We ran r2SCAN+D4 on cubic BaSnO₃ [Pm3̄m] and found that its compression modulus is 161 GPa. When BaSnO3 (Pm-3m) is measured, the bulk modulus is 146 GPa (cubic, ceramic).
We ran SCAN on KF [Fm3̄m] and found that its E_f is -3.0 eV atom⁻¹. In experiments on it, the formation enthalpy is -567 kJ/mol (298.15 K, National Bureau of Standards evaluated thermochemical data).
We ran LDA on cubic BaF₂ (remark: of the electrons alone, at long wavelengths) and found that its refractive index n is 1.57 and its double refraction is 0.000. Measurements on it find a refractive index of 1.46 (infrared window material).
When monoclinic TlGaSe₂ (cell and ions relaxed in r2SCAN+rVV10) is calculated with r2SCAN0, the calculated direct gap E_g^dir is 2.78 eV.
We ran HSE06+D3 on CaMgSi₂O₆ diopside and found that its unit-cell parameter a is 9.682 Å, its b is 8.824 Å, its c-axis lattice parameter is 5.214 Å and its interaxial angle β is 105.76 degrees. In experiments on it, a = 9.747, b = 8.932, c = 5.249 Å (powder XRD, on the paper's own axes).
When ceria (CeO₂) [Fm3̄m] (geometry: r2SCAN) is calculated with HISS, the calculated direct gap E_g^dir is 4.33 eV. Measurements on it find a smallest direct gap of 3.37 eV (fluorite, powder, diffuse reflectance).
When alpha-MoO₃ [Pnma] is calculated with B3LYP (remark: it relaxed far from the starting structure; the highest of several in any direction), the long-wavelength LO phonon frequency ω_LO is 1074 1/cm.
We ran r2SCAN+rVV10 on orthoferrite YbFeO3 [Pnma] and found that its E_f is -2.6 eV atom⁻¹.
When Pb₂NbO₂(SeO₃)₂Cl [P2₁] is calculated with SCAN, the cell volume per atom is 17 A^3/atom. When it is measured, the volume is 16.40 Å³/atom (293 K, diffraction).
We ran revPBE+D3 on C15 ZrV2 [Fd-3m] and found that its speed of sound for longitudinal waves is 5.14 km/s, its transverse elastic wave velocity is 1.68 km/s and its characteristic Debye temperature Θ is 227 K. As measured, ZrV2 (Fd-3m) has a Debye temperature of 219 K (Laves phase, calorimetric).
When 1:2 ordered perovskite Ba₃MgTa₂O₉ is calculated with rev-vdW-DF2, the E_f is -3.2 eV atom⁻¹.
We ran PBEsol on MnPd [Pm-3m] and found that its spin moment of manganese is 3.62 μB. Measurements on MnPd (P4/mmm) find an ordered moment of 4.4 μB (for Mn, neutron diffraction).
When C15 HfZn₂ is calculated with r2SCANh, the spin moment of hafnium is 0.69 μB.
We ran revPBE+D3 on cubic perovskite SrGeO₃ (remark: of the electrons alone, at long wavelengths) and found that its refractive index n is 2.26 and its double refraction is 0.000.
We ran PBE+D3 on 1T-ZrS₂ (remark: of the electrons alone, at long wavelengths) and found that its refractive index n is 3.18 and its double refraction is 0.895. When ZrS2 (P-3m1) is measured, the refractive index is 1.74 (along c).
When GdFeO3 [Pnma] is calculated with r2SCAN+U, the single-crystal elastic constant C33 is 301 GPa, the single-crystal elastic constant C44 is 91.2 GPa and the single-crystal elastic constant C66 is 115 GPa.